DFT results

formula & space group & case & method & remark & result & lab value \\
\hline
CdCl$_{2}$ & R-3m & - & PBE+D3 & - & one-third of the trace of the high-frequency dielectric tensor 3.465; n$_{avg}$ (long-wavelength limit, mean over directions) 1.862; n$_{e}$ − n$_{o}$ -0.176 & refractive index = 1.85 (at 589 nm, middle principal value) \\
ordered In$_{0.75}$Al$_{0.25}$P & R3m & under biaxial strain of -2% in the (0001) plane & DFT (PBEsol) & doubtful & one-third of the trace of the high-frequency dielectric tensor 10.26; n$_{avg}$ (long-wavelength limit, mean over directions) 3.204 & - \\
WMoS2Se2 & P-6m2 & +1% biaxial strain in the (0001) plane & PBE+D3(BJ) & doubtful & one-third of the trace of the high-frequency dielectric tensor 13.42 & - \\
CuAlTi$_{2}$O$_{6}$ & R3 & under biaxial strain of -2.25% in the (0001) plane & DFT (PBEsol) & doubtful & one-third of the trace of the high-frequency dielectric tensor 9.912; n$_{avg}$ (long-wavelength limit, mean over directions) 3.148 & - \\
ordered ZnTe$_{0.25}$Se$_{0.75}$ & P-43m & at p = 8 GPa & DFT (PBE) & doubtful & one-third of the trace of the high-frequency dielectric tensor 7.638; n$_{avg}$ (long-wavelength limit, mean over directions) 2.764 & - \\
Zr3Ge3N8 & R3 & - & r2SCAN meta-GGA & - & one-third of the trace of the high-frequency dielectric tensor 6.652; n$_{avg}$ (long-wavelength limit, mean over directions) 2.579 & - \\
InAlPAs & P3m1 & +0.5% biaxial strain in the (0001) plane & DFT (PBEsol) & doubtful & one-third of the trace of the high-frequency dielectric tensor 10.22 & - \\
rutile MgF$_{2}$ & - & (001) biaxial strain, ε$_{∥}$ = -3.6%, ε$_{⊥}$ = 0 & DFT (PBEsol) & - & one-third of the trace of the high-frequency dielectric tensor 2.059; n$_{avg}$ (long-wavelength limit, mean over directions) 1.435; n$_{e}$ − n$_{o}$ 0.017 & unstrained MgF2 (P42/mnm): refractive index = 1.39 (at 633 nm), size of the birefringence = 0.012 (single crystal, at 589.3 nm); unstrained MgF2 (rutile, P42/mnm): electronic permittivity = 1.9 \\
CsBr & Fm-3m & on the lattice of CsCl & DFT-LDA & - & one-third of the trace of the high-frequency dielectric tensor 3.037; n$_{avg}$ (long-wavelength limit, mean over directions) 1.743; n$_{e}$ − n$_{o}$ 0.000 & unstrained CsBr (Pm-3m): electronic permittivity = 2.83; unstrained CsBr (cubic, Pm-3m): refractive index = 1.6984 (at 589 nm, 298 K) \\
HTaO3 & R-3c & - & DFT (PBEsol) & - & one-third of the trace of the high-frequency dielectric tensor 6.645; n$_{avg}$ (long-wavelength limit, mean over directions) 2.578; n$_{e}$ − n$_{o}$ -0.033 & - \\
ordered Mg$_{0.5}$Cd$_{0.25}$Zn$_{0.25}$O & P3m1 & - & PBE+U & doubtful & one-third of the trace of the high-frequency dielectric tensor 4.120 & - \\
LiCuS & P63/mmc & +2% biaxial strain in the (0001) plane & DFT (PBE) & doubtful & one-third of the trace of the high-frequency dielectric tensor 8.839; n$_{avg}$ (long-wavelength limit, mean over directions) 2.973 & - \\
GaAl4PAs4 & R3m & +1% biaxial strain in the (0001) plane & DFT (PBE) & doubtful & one-third of the trace of the high-frequency dielectric tensor 10.06; n$_{avg}$ (long-wavelength limit, mean over directions) 3.172 & - \\
BiScO$_{3}$ & P4mm & at p = 5 GPa & DFT (PBE) & - & one-third of the trace of the high-frequency dielectric tensor 6.211; n$_{avg}$ (long-wavelength limit, mean over directions) 2.492; n$_{e}$ − n$_{o}$ -0.252 & - \\
Al3PAs2 & P3m1 & - & PBE+D3(BJ) & - & one-third of the trace of the high-frequency dielectric tensor 8.954 & - \\
CdInAlO$_{4}$ & R3m & under biaxial strain of +0.75% in the (0001) plane & DFT (PBEsol) & doubtful & one-third of the trace of the high-frequency dielectric tensor 4.641; n$_{avg}$ (long-wavelength limit, mean over directions) 2.154 & - \\
ordered Mg$_{0.25}$Cd$_{0.25}$Zn$_{0.5}$O & Amm2 & under biaxial strain of -2.4% in the (001) plane & DFT (PBE) & doubtful & one-third of the trace of the high-frequency dielectric tensor 5.093; n$_{avg}$ (long-wavelength limit, mean over directions) 2.257 & - \\
rock-salt SrS & Fm-3m & - & DFT (PBEsol) & - & one-third of the trace of the high-frequency dielectric tensor 4.866; n$_{avg}$ (long-wavelength limit, mean over directions) 2.206; n$_{e}$ − n$_{o}$ 0.000 & electronic permittivity = 4.4 (rock-salt), refractive index = 2.107 (at 589 nm, tabulated sodium D-line value) \\
KTaS$_{3}$ & R3c & - & DFT (PBE) & doubtful & one-third of the trace of the high-frequency dielectric tensor 10.32; n$_{avg}$ (long-wavelength limit, mean over directions) 3.213 & - \\
ScSnSe$_{2}$I & I-4m2 & ε_[001] = +1%, uniaxial & DFT (PBE) & doubtful & one-third of the trace of the high-frequency dielectric tensor 11.62; n$_{avg}$ (long-wavelength limit, mean over directions) 3.409 & - \\
zinc-blende ZnS & - & - & DFT (PBE) & - & one-third of the trace of the high-frequency dielectric tensor 5.923; n$_{avg}$ (long-wavelength limit, mean over directions) 2.434; n$_{e}$ − n$_{o}$ 0.000 & electronic permittivity = 5.13 (cubic), refractive index = 2.35 (cubic, at 633 nm, bulk, mean index); ZnS (wurtzite, P63mc): size of the birefringence = 0.02 \\
ordered ZnS$_{0.5}$Se$_{0.25}$Te$_{0.25}$ & Pmm2 & (010) biaxial strain, ε$_{∥}$ = -3%, ε$_{⊥}$ = 0 & DFT (PBEsol) & doubtful & one-third of the trace of the high-frequency dielectric tensor 7.268; n$_{avg}$ (long-wavelength limit, mean over directions) 2.696 & - \\
tetragonal ZrO$_{2}$ & - & - & DFT (PBEsol) & - & one-third of the trace of the high-frequency dielectric tensor 5.546; n$_{avg}$ (long-wavelength limit, mean over directions) 2.355; n$_{e}$ − n$_{o}$ -0.157 & electronic permittivity = 4.9 (tetragonal, average over directions); ZrO2 (baddeleyite, P21/c): size of the birefringence = 0.07 (greatest minus least index); ZrO2 (tetragonal, P42/nmc): refractive index = 2.05 (film, visible region, approximate) \\
LiNaClBr & R3m & -3% biaxial strain in the (0001) plane & r2SCAN meta-GGA & - & one-third of the trace of the high-frequency dielectric tensor 2.795 & - \\
PbAg2O2 & I41/amd & - & DFT (PBEsol) & doubtful & one-third of the trace of the high-frequency dielectric tensor 9.699; n$_{avg}$ (long-wavelength limit, mean over directions) 3.114 & - \\
ordered InSe$_{0.5}$S$_{0.5}$ & Pm & uniaxial [100] strain of -3%, laterally clamped & PBE+D3(BJ) & doubtful & one-third of the trace of the high-frequency dielectric tensor 7.882; n$_{avg}$ (long-wavelength limit, mean over directions) 2.808 & - \\
fluorite-type SrCl$_{2}$ & Fm-3m & - & PBE+D3(BJ) & - & one-third of the trace of the high-frequency dielectric tensor 2.877; n$_{avg}$ (long-wavelength limit, mean over directions) 1.696; n$_{e}$ − n$_{o}$ 0.000 & electronic permittivity = 2.7 (fluorite, 80 K), refractive index = 1.65 (at 589 nm) \\
BeZnSeTe & R3m & - & DFT (PBEsol) & doubtful & one-third of the trace of the high-frequency dielectric tensor 7.657; n$_{avg}$ (long-wavelength limit, mean over directions) 2.767 & - \\
rock-salt RbF & Fm-3m & - & DFT (PBEsol) & - & one-third of the trace of the high-frequency dielectric tensor 2.143; n$_{avg}$ (long-wavelength limit, mean over directions) 1.464; n$_{e}$ − n$_{o}$ 0.000 & electronic permittivity = 1.94, refractive index = 1.389 (long-wavelength limit, n infinity) \\
Ga4Se3S & Pm & - & PBE+D3(BJ) & doubtful & one-third of the trace of the high-frequency dielectric tensor 7.641; n$_{avg}$ (long-wavelength limit, mean over directions) 2.764 & Ga4Se3S (alloy, P-6m2): refractive index = 2.78 (in the basal plane, 300 K, near-normal reflectance) \\
AgGaAsCl & I2$_{1}$2$_{1}$2$_{1}$ & - & DFT (PBE) & doubtful & one-third of the trace of the high-frequency dielectric tensor 8.829; n$_{avg}$ (long-wavelength limit, mean over directions) 2.971 & - \\
palmierite-type Sr$_{3}$V$_{2}$O$_{8}$ & - & ε_[0001] = -1.2%, uniaxial & DFT-LDA & - & one-third of the trace of the high-frequency dielectric tensor 3.923; n$_{avg}$ (long-wavelength limit, mean over directions) 1.981; n$_{e}$ − n$_{o}$ 0.012 & - \\